First-principles data

According to DFT-LDA, a sheet of S3SeSnTi (under an in-plane biaxial strain of +3%) has a workfunction of 6.25 eV.
According to HSE06@PBE, the yttrium oxide Y2O3 [#191] (P-62m starting geometry) has a calculated Eg of 3.58 eV. As measured, Y2O3 (Ia-3) has a band gap of 5.6 eV (approximate).
According to r²SCAN, tetragonal O3PbTi ((001)-plane biaxial strain: +2%) has a mean atomic volume of 13.0 Å³ per atom. Experimentally, unstrained O3PbTi (P4mm) has a volume of 12.63 Å³/atom (diffraction).
At the PET-OMAD-S (machine-learned potential) level, SnGeSi4N8 [Pm] shows a compression modulus of 170 GPa.
At the GGA-PBEsol level, ScIn2GaN4 [P3m1] (at 2.5 GPa) shows a calculated minimum vertical band gap of 0.874 eV.
At the GGA-PBEsol level, the Mg-Pd-Au compound Mg3PdAu8 [#115] shows a mean atomic volume of 18.6 Å³ per atom.
According to GGA-PBE, the hafnium zirconium nitride Hf2Zr5N7 [#166] has an a of 3.238 Å, a c-axis lattice parameter of 55.51 Å, a ρ of 9.004 g/cm³, an average nearest-neighbor distance of 2.279 Å, a shortest bond length from Zr to its first coordination sphere of 2.291 Å and a longest Zr–neighbour distance in the first coordination sphere of 2.321 Å.
According to AM05, Al6Mg4O12S [#217] has a mean atomic volume of 14.0 Å³ per atom.
According to RPBE, rock-salt HfC [Fm-3m] (-3% biaxial strain in the (001) plane) has a mean atomic volume of 12.2 Å³ per atom.
At the PET-OMAD-S (machine-learned potential) level, CMoSnTi [#25] (remark: without LO-TO splitting) shows a highest optical phonon frequency at Γ of 653 cm-1.
At the GW (G₀W₀@LDA) level, zinc-blende BN (+3% [111] uniaxial strain) shows a calculated Eg of 6.20 eV. When unstrained BN (zincblende, F-43m) is measured, the band gap is 6.4 eV (300 K, indirect).
According to MACE-MPA-0 (machine-learned potential), B6N5P [#8] has a Hill-averaged shear modulus GH of 185.2 GPa, a polycrystalline Young's modulus (Hill) of 460.0 GPa, a ν (Hill average) of 0.242, a hardness (Vickers, empirical estimate) of 27.97 GPa, a vL (polycrystal) of 12.82 km/s and a shear sound speed (polycrystalline) of 7.485 km/s.
At the GGA-PBE level, Ge5N8Si [#82] shows a me* of 0.24 m0.
According to GGA-PBEsol, the lead oxide PbO2 [#136] (at the lattice parameters of MnO2) has a calculated minimum vertical band gap of 2.223 eV.
According to GGA-PBEsol, CN3Ta2V2 [#12] has a ρ of 11.20 g/cm³, an average nearest-neighbor distance of 2.091 Å, an a of 11.64 Å, a b of 2.910 Å, a c-axis lattice parameter of 4.988 Å and an interaxial angle β in the conventional cell of 114.7 degrees.
According to PET-MAD-S 1.6 (machine-learned potential), Ge3Ru4Si [#146] has a Hill-averaged shear modulus GH of 68.08 GPa, a polycrystalline Young's modulus (Hill) of 178.2 GPa, an elastic modulus C11 of 263.3 GPa, an elastic modulus C12 of 109.3 GPa, an elastic modulus C13 of 90.57 GPa and an elastic modulus C33 of 287.1 GPa.